HSE06@PBE gives orthorhombic SiSe2 a calculated Eg^dir of 2.857 eV.

DFT (LDA) predicts that ordered ZrGe0.5Si0.5O4 [I-4, tetragonal] has a conduction-band effective mass of 1.63 mₑ.

r²SCAN+rVV10 predicts that CaAl2HfO6 [P4/mmm, tetragonal] has a formation energy of -3.26 eV/atom.

DFT-PBEsol gives GeSi3O8 [Immm] (-4.5% uniaxial strain along [010]) (remark: doubtful) an E_strain of 31.16 meV/atom.

DFT-PBEsol gives a sheet of CaH2O2 (under an in-plane biaxial strain of -1.5%) an E_strain of 2.194 meV/atom and an average in-plane stress (tensile positive) of -1.043 N/m.

In experiments on BiTaO4 (P-1) at ambient pressure, the band gap is 3.06 eV (powder, UV-vis diffuse reflectance). HSE06@PBE gives β-BiTaO4 (under 5 GPa pressure) a calculated Eg^dir of 4.249 eV.

In experiments on ReB2 (P63/mmc), the volume is 9.08 Å³/atom (diffraction). PW91 gives hexagonal ReB2 an atomic volume of 9.2 Å³ per atom.

DFT-PBEsol predicts that TiSiC2 [P3m1, trigonal] (under biaxial strain of -1% in the (0001) plane) has a conduction-band effective mass of 0.90 mₑ.

DFT-PBEsol predicts that cubic SrNbO3 (remark: without LO-TO splitting) has a top zone-centre optical mode of 619 cm⁻¹.

DFT (r2SCAN) predicts that Hf4Ti3N7 [R-3m, rhombohedral] ([0001] axis strained uniaxially by +4.5%) has an a-axis length of 3.092 Å, a c-axis lattice parameter of 55.57 Å, a theoretical density of 10.35 g cm⁻³, a mean NN distance of 2.209 Å, a shortest Hf–neighbor distance in the first coordination shell of 2.239 Å and a longest center-to-vertex distance in the Hf coordination polyhedron of 2.268 Å.

DFT (LDA) predicts that CdMnSe2 [R-3m, rhombohedral] has a calculated bandgap of 0.00 eV.

PET-OMAD-S (machine-learned potential) gives ordered Si0.5Ge0.5 [P-3m1, trigonal] (under biaxial strain of +4.5% in the (0001) plane) an E_strain of 42.91 meV/atom and an average of the two in-plane principal stresses (tension taken as positive) of 6.645 GPa.

PET-OMat-S (machine-learned potential) gives NaTiNCl [R3m, rhombohedral] a VRH shear modulus G of 37.63 GPa, an E_Hill of 95.32 GPa, a stiffness matrix element C11 of 146.5 GPa, a stiffness matrix element C12 of 52.21 GPa, a stiffness matrix element C13 of 26.19 GPa and a stiffness matrix element C33 of 118.9 GPa.

DFT-PBEsol gives Ti4Al3Ru [Im-3m] a theoretical density of 5.078 g cm⁻³, a mean NN distance of 2.707 Å, an a-axis length of 6.251 Å and a Ti-site bond length averaged over the 8 nearest neighbours of 2.707 Å.

AM05 gives Mo6InAs [Pm-3, cubic] (remark: doubtful: it includes the strain energy of another functional's geometry) a formation energy of 0.07 eV/atom.

As measured, unstrained TiAl (phase not stated) has a band gap of 0 eV (metallic, no gap). DFT-PBEsol predicts that gamma-TiAl (+2.4% biaxial strain in (100), no Poisson relaxation) has a calculated bandgap of 0.00 eV.